At the DFT-r2SCAN level, Y₆GeAs₂S₃ in C2/m shows a bulk modulus of 84 GPa. At the DFT-r2SCAN level, the Ni-Cu-Sn compound NiCu₂Sn₄ in C2/m shows a bulk modulus of 90 GPa. According to r2SCAN+rVV10, C2H7N7 in Pnma has a bulk modulus of 15 GPa. According to DFT-r2SCAN, SrMgZnAl2 in Imm2 has a bulk modulus of 51 GPa. At the DFT-r2SCAN level, Sr4GeSi in R-3m shows a bulk modulus of 30 GPa. At the DFT-r2SCAN level, Sc4AsP2 in Cmcm shows a bulk modulus of 91 GPa. At the DFT-r2SCAN level, the Ca-Rh-Zn-Ga compound Ca₂Rh₂Zn₃Ga in Cm shows a bulk modulus of 66 GPa. At the r2SCAN+U level, YBi2MnO6 in P1 shows a bulk modulus of 70 GPa. According to DFT-r2SCAN, AgBO₂ in I4̄2d has a bulk modulus of 209 GPa. At the DFT-r2SCAN level, the Mg-Hf-Ni-Cu compound MgHfNiCu in F4̄3m shows a bulk modulus of 126 GPa. At the r2SCAN+rVV10 level, C₁₀H₆Cu₂N₄ in C2/c shows a bulk modulus of 16 GPa. According to DFT-r2SCAN, Heusler GaVRu₂ has a bulk modulus of 261 GPa. According to DFT-r2SCAN, the Nb-Ni-Rh compound Nb₂NiRh in P4/mmm has a bulk modulus of 220 GPa. At the DFT-r2SCAN level, Sr₂MgPd₃Ge₄ (strontium magnesium palladium germanide) in P4̄m2 shows a bulk modulus of 82 GPa. At the DFT-r2SCAN level, Tm₃Ru₂Ge₃ (thulium ruthenium germanide) in Cmcm shows a bulk modulus of 117 GPa. According to DFT-r2SCAN, MgAl2O4 in Imma has a bulk modulus of 211 GPa. Experimentally, MgAl2O4 (cubic spinel, Fd-3m) has a bulk modulus of 200 GPa (Brillouin spectroscopy). According to DFT-r2SCAN, Cu₂GeSe₂S in Imm2 has a bulk modulus of 71 GPa. According to DFT-r2SCAN, ScFe2B2C in I4/mmm has a bulk modulus of 178 GPa. According to DFT-r2SCAN, infinite-layer CuSrO₂ in P4/mmm has a bulk modulus of 125 GPa. At the DFT-r2SCAN level, CaMg14Hf in P4/mmm shows a bulk modulus of 40 GPa. According to DFT-r2SCAN, the Mn-Au compound MnAu₅ in P6̄2m has a bulk modulus of 141 GPa. At the DFT-r2SCAN level, CaMgGe (calcium magnesium germanide) in P4/nmm shows a bulk modulus of 50 GPa. According to DFT-r2SCAN, the Ca-La-Ni-Al compound CaLa₂Ni₄Al₂ in C2/m has a bulk modulus of 77 GPa. At the DFT-r2SCAN level, Li₄ZnN₆H₁₂ in C222₁ shows a bulk modulus of 22 GPa.